Computed values

Crystal, Symmetry, experiment, Functional, Result
UBi2BaS6, R-3, -, r2SCAN+rVV10, saturation magnetization 0.074 T
Ni2CuAsO6, R3, -, r2SCAN+U, formation energy -1.15 eV/atom
CsBa2I5, Immm, -, hybrid DFT (HSE06), theoretical bandgap 4.07 eV
lanthanum gallate, I4/mcm, LaGaO3 (Pnma): bulk modulus = 172 GPa (isothermal equation of state from diffraction to 2.2 GPa), DFT (r2SCAN), pressure coefficient of the band gap dE_g/dP -1.1 meV/GPa; theoretical hydrostatic deformation potential of the gap (dE_g/dlnV) 0.21 eV; theoretical dE_g^dir/d ln V 0.79 eV; hydrostatic bulk modulus 192 GPa
CsNbS3, P21/m, -, hybrid DFT (HSE06), theoretical minimum vertical gap between the valence and conduction bands 1.53 eV; theoretical fundamental gap including spin–orbit effects 1.46 eV
NbFeCa2O6, P21/c, -, r2SCAN+U, net magnetization 0.00 μ_B/atom
InPd5S, P4/mmm, -, DFT (r2SCAN), spectral reflectance R(λ) at 450 nm 56 %; spectral reflectance R(λ) at 550 nm 56 %; spectral reflectance R(λ) at 633 nm 61 %; spectral reflectance R(λ) at 650 nm 62 %
rubidium phosphide, P63/mmc, -, r2SCAN+rVV10, hull distance 0.0 meV per atom; cohesive energy per atom 1.81 eV/atom; D_calc 3.03 g/cc
SbTeO3Cl, Pnma, -, r2SCAN+rVV10, rigidity modulus 13.8 GPa; modulus of elasticity in tension 36.5 GPa; lateral contraction ratio ν 0.33; D_calc 5.08 g/cc; hydrostatic bulk modulus 34.3 GPa; A^U 4.1
AlFeMn, I4mm, -, DFT (r2SCAN), volume 13.3 Å^3/atom
K2MoH7, C2/c, -, DFT (r2SCAN), K 3p electron count per atom (filled states) 6.0; centre of gravity of the occupied K 3p states with respect to the top of the valence band -14.46 eV; Mo 4d electron count per atom (filled states) 5.3; centre of gravity of the occupied Mo 4d states with respect to the top of the valence band -3.19 eV; H 1s electron count per atom (filled states) 1.2; centre of gravity of the occupied H 1s states with respect to the top of the valence band -3.76 eV
ScZn3Rb2F12, R-3m, -, DFT (r2SCAN), net magnetization 0.00 μ_B/atom
AuAg3F8, C222, -, DFT (r2SCAN), electronic DOS at the Fermi energy 0.33 per eV per atom
TiRhCrO6, P42nm, -, r2SCAN+U, mean atoms-in-molecules (AIM) charge on Cr 2.06 e; mean atoms-in-molecules (AIM) charge on Rh 1.74 e; mean atoms-in-molecules (AIM) charge on Ti 2.41 e; mean atoms-in-molecules (AIM) charge on O -1.03 e
Cr4YC4, I4/m, -, DFT (r2SCAN), d(log moment)/d(log volume) 2.66; hydrostatic bulk modulus 202 GPa
BiSrSb, P21/m, -, r2SCAN+rVV10, formation energy -0.76 eV/atom